Simulation summary

tetragonal GaAlSb<sub>2</sub> (gallium aluminum antimonide) [P-4m2] by HSE06, of the electrons alone, at long wavelengths → Δn 0.001, index of refraction 3.440
TlIn5S6 [P21/m] by r²SCAN, of the electrons alone, at long wavelengths → Δn 0.104, index of refraction 2.760
hexagonal SrPbBi intermetallic [P6<sub>3</sub>/mmc] by r2SCAN meta-GGA → plasma energy (minimum over polarisation directions) 3.96 eV, α<sub>sol</sub> (flat surface) 33 %, LSPR quality factor −ε′/ε″ (λ = 300 nm) 0.20, 300 nm reflectivity 38 %, light transmittance τ<sub>v</sub> of a layer of thickness 10 nm under daylight illumination 32 %, reflectance difference between polarizations at 300 nm 30 points
hexagonal CsZnSb (cesium zinc antimonide) [P6<sub>3</sub>/mmc] by r²SCAN+rVV10 (remark: without LO-TO splitting) → highest Γ-point phonon frequency 203 1/cm
monoclinic Ga<sub>4</sub>Al<sub>2</sub>O<sub>9</sub> (gallium aluminum oxide) [C2/m] by an optimally tuned hybrid (PBE-based) → tuned fraction of short-range exact exchange 28.8 %, spatial spread of the Wannier orbital on which the hybrid functional is tuned 0.92 Å²
Li6NiZn2Si3 [I-4m2] by r²SCAN, for the best-conducting or the mean polarisation → lowest plasmon resonance energy (max-conductivity or avg. polarization) 1.76 eV
orthorhombic LiMgSCl [Pmn2<sub>1</sub>] by r2SCAN meta-GGA → static relative permittivity 5.5
tetragonal potassium orthovanadate [I-42m] by r2SCAN meta-GGA → mean atomic volume 20.1 Å³/atom; vs experiment: volume 17.82 Å³/atom (diffraction)
TaO2(ClO2) [P321] by r²SCAN+rVV10 → mean atomic volume 16.6 Å³/atom
KAlMo2O8 [R-3] by r2SCAN meta-GGA → net magnetic moment μ 0.00 Bohr magnetons per atom
BaBi3Po6 [R-3m] by r²SCAN+rVV10 → formation energy per atom -0.39 eV per atom
Au2TlSb [P-6m2] by isotropic Eliashberg theory in PBEsol → superconducting critical temperature T<sub>c</sub> from the isotropic Eliashberg equations 0.7 K
α-tin monosulfide by r²SCAN with independent particles and optB86b-vdW's gap, where absorption reaches 1 per μm (remark: by direct transitions alone, 0.29 eV above the indirect gap) → E(α = 1 μm⁻¹) 1.08 eV
rhombohedral La<sub>2</sub>NF [R-3m] by r²SCAN+rVV10 → mean atomic volume 18.0 Å³/atom
ZrSi2-type hafnium digermanide by anisotropic Eliashberg theory in PBEsol → superconducting critical temperature T<sub>c</sub> (anisotropic Migdal–Eliashberg) 0.0 K; vs experiment: superconducting temperature 2.2 K
orthorhombic bismuth oxyiodate [Pca2<sub>1</sub>] by HSE06 hybrid DFT → calculated smallest valence-to-conduction band separation at the same k-point 3.87 eV, calculated band gap in the presence of spin-orbit coupling 3.35 eV; vs experiment: optical gap 3.17 eV (powder, indirect, hydrothermal 72 h, 52 nm crystallites, diffuse reflectance Tauc plot)
orthorhombic NaCuS (sodium copper sulfide) [Cmcm] by r²SCAN+rVV10 with independent particles and HSE06's gap, at 589 nm → double refraction at 589 nm (if that is longer than the direct-gap wavelength) 2.560, n at 589 nm (for ħω < direct E<sub>g</sub>) 3.17
cubic Ba<sub>2</sub>CaMoO<sub>6</sub> (barium calcium molybdenum oxide) [Fm-3m] by r²SCAN+rVV10 → formation energy per atom -3.02 eV per atom
monoclinic Ba<sub>2</sub>SrNbO<sub>5</sub>(OH) [P2<sub>1</sub>] by at 0 K, r²SCAN → largest component of the clamped Pockels tensor 2.79 pm/V, constant-strain EO figure of merit n³r in the most favorable direction 21.3 pm/V, largest clamped electro-optic figure of merit n³r/ε with ε along the field 0.98 pm/V
tetragonal CaY<sub>2</sub>Sn<sub>2</sub> intermetallic [P4/mbm], wavelength: 300, thickness: 10 by DFT (PBE) → plasma energy (minimum over polarisation directions) 1.79 eV, 300 nm reflectivity 44 %, LSPR quality factor −ε′/ε″ (λ = 300 nm) 0.12, perceptual lightness L* 76, a* value 1, yellowness (b*) 2
monoclinic CsBrClF [Cm] by r²SCAN+rVV10 → bulk modulus B<sub>0</sub> 16 GPa
tetragonal Ba<sub>2</sub>AgO<sub>2</sub>Cl<sub>2</sub> [I4/mmm] by linear response in r²SCAN → electron-phonon mass enhancement parameter λ 0.28
cubic Laves phase YRh<sub>2</sub> by r2SCAN meta-GGA → resistivity ρ at 300 K 24.6 μΩ-cm
trigonal CdBrCl [P3m1] by rev-vdW-DF2 → mass per unit volume 4.68 g/cm3, energy relative to competing phases 6 meV atom⁻¹